{"formula": "NaLiZnS2 (sodium lithium zinc sulfide)", "sg": "P3m1", "xc": "DFT (LDA)", "calculated smallest direct gap [eV]": 1.629, "expt.": "NaLiZnS2 (alloy, P-3m1): band gap 3.41 eV (UV-Vis transmission)"}
{"formula": "Rb2Cu2TiS4 (rubidium copper titanium sulfide)", "sg": "P42/mcm", "case": "under biaxial strain of +0.5% in the (001) plane", "xc": "DFT (PBEsol)", "calculated smallest direct gap [eV]": 1.864}